First-principles data

ZnTiRh2 (space group Fm-3m) / r2SCAN+SOC (remark: doubtful) / density of electronic states g(E) within roughly 0.2 eV on either side of the Fermi level: 0.130 states/eV per atom
Sn5Si3 (space group P-43m) / DFT-LDA / compression modulus: 60 GPa
LiAlI4, sheet / AM05 / ionisation energy: 5.6 eV
PdTe2 (space group P-3m1), +2% uniaxial strain along [1-100], other dimensions held / DFT (PBEsol) / density of electronic states g(E) within roughly 0.2 eV on either side of the Fermi level: 0.490 states/eV per atom / E_strain: 3.342 meV atom⁻¹ / tension-positive uniaxial stress: 2.241 GPa
Cd4ZnSe5 (space group Imm2) / PBE+D3 / electron band mass: 0.06 m0
SnGe (space group P63mc), -1.2% uniaxial strain along [0001] / DFT-LDA / average volume per atom: 27 Å3/atom
LaInSeTe (space group R3m) / MACE-MPA-0 (machine-learned potential) / lowest ω_opt(Γ) (< 0 if imaginary): 48.03 cm^-1
post-perovskite CaIrO3 / PET-OMat-S (machine-learned potential) / average volume per atom: 12 Å3/atom; vs experimental value: volume = 11.34 Å³/atom (diffraction)
Co4HfTaGe4 (space group Cmmm) / DFT (PBE) / density of electronic states g(E) within roughly 0.2 eV on either side of the Fermi level: 0.609 states/eV per atom
Sc2InN3 (space group I4/mmm), -0.75% uniaxial strain along [001] / DFT (PBE) / computed band gap: 0.6 eV
KLaTi2O6 (space group Amm2) / DFT (PBEsol) (remark: doubtful) / electron band mass: 0.61 m0
HfZrTi2Si8 (space group Amm2) / SCAN / density of electronic states g(E) within roughly 0.4 eV on either side of the Fermi level: 0.246 states/eV per atom
YScInN3 (space group I4mm), +2% biaxial strain in the (100) plane, other dimensions held / r2SCAN meta-GGA (remark: doubtful) / electron band mass: 0.35 m0
Na3LiV4O12 (space group C2) / PBE+U / average volume per atom: 14 Å3/atom
GeSi3 (space group P-4m2), -4.5% biaxial strain in the (001) plane / r2SCAN meta-GGA (remark: without LO-TO splitting) / highest-frequency Γ mode without LO–TO splitting: 518 cm^-1; vs experimental value: Si0.75Ge0.25 (diamond-type random alloy, Fd-3m): highest zone-centre phonon = 502 cm⁻¹ (film, 300 K, Raman scattering)
Zn4Te3Se (space group P-43m) / Stillinger-Weber (force field) / compression modulus: 64 GPa
GdNdPb9 (space group Pmmn) / PBE+U / enthalpy of formation: -0.1 eV atom⁻¹
ZnMnSSe (space group R3m) / AM05 (remark: not the ground state) / computed band gap: 0.0 eV
Ba2PbSnO6 (space group P4/mmm), +3% biaxial strain in the (001) plane / DFT (PBE) / avg. in-plane stress (+ = tension): 6.289 GPa
MoS2, nanosheet, +2% biaxial strain in its plane / DFT (PBEsol) / E_strain: 10.35 meV atom⁻¹ / avg. in-plane σ2D (tension > 0): 2.790 N/m
CoCu (space group P-6m2), +2.25% biaxial strain in the (10-10) plane, other dimensions held / MACE-MPA-0 (machine-learned potential) / E_strain: 11.67 meV atom⁻¹ / avg. in-plane stress (+ = tension): 6.913 GPa
FeB-type YNi (space group Pnma) / DFT (PBE) / density of electronic states g(E) within roughly 0.2 eV on either side of the Fermi level: 0.752 states/eV per atom
PbSrZrSnO6 (space group P4/mmm), on the lattice of BaSrZrSnO6 / DFT (PBEsol) / computed minimum direct band gap: 2.152 eV
Fe5Co3Ni2 (space group Cmmm) / DFT (PBEsol) / density of electronic states g(E) within roughly 0.2 eV on either side of the Fermi level: 1.094 states/eV per atom / electron spin polarization in an energy window around EF: -44.36 % / largest on-site spin moment: 2.516 μB
ZrNI, nanosheet / PW91 / electron affinity: 4.4 eV
CdIn2GeO6 (space group P-6m2) / MACE-MPA-0 (machine-learned potential) / C44: 34.60 GPa / isotropic Poisson ratio (VRH): 0.348 / longitudinal sound velocity vl (polycrystalline): 4.381 km/s / polycrystalline shear wave velocity: 2.115 km/s / elastic-constant Debye temperature TD: 295.0 K
PbSn2SSe2 (space group P-3m1), -1.2% biaxial strain in the (11-20) plane / PET-OMat-S (machine-learned potential) / E_strain: 2.082 meV atom⁻¹ / avg. in-plane stress (+ = tension): -1.031 GPa
SrCaFeNbO6 (space group F-43m) / r2SCAN meta-GGA / total magnetic moment per atom: 0.2 μB per atom
SrAl2ZrO6 (space group P4/mmm) / DFT (PBE) / compression modulus: 192 GPa
Sc3GaN4 (space group P4/mmm) / SevenNet-0 (machine-learned potential) / average volume per atom: 11 Å3/atom
CaTl2Si2 (space group P4mm), +1% biaxial strain in the (110) plane / SevenNet-0 (machine-learned potential) / E_strain: 1.013 meV atom⁻¹ / avg. in-plane stress (+ = tension): 0.534 GPa
BaCr2SnO6 (space group P4/mmm), on the lattice of BaTi2SnO6 / DFT (PBEsol) / total magnetic moment per atom: 0.4 μB per atom